Computed values

| compound | symmetry | system | observed | method | result |
|---|---|---|---|---|---|
| Cd1 Cl4 Mg1 | - | two-dimensional crystal, +0.75% biaxial strain in its plane | - | HSE06@PBE | valence band maximum below the vacuum level 8.9 eV |
| SnSSe | Cm | -1% uniaxial strain along [010] | SnSSe (alloy, P-3m1): band gap = 1.59 eV (nanostructure, diffuse reflectance) | HSE06@PBE | calculated bandgap 1.2 eV |